{"compound": "Cu2AlBSe4", "space_group": "I-4", "method": "LDA", "calculated VBM–CBM gap [eV]": 1.3}
{"compound": "delta′-Ti2N", "space_group": "I41/amd", "experimental value": "volume = 12.58 Å³/atom (diffraction)", "method": "HSE06", "atomic volume [A^3/atom]": 12}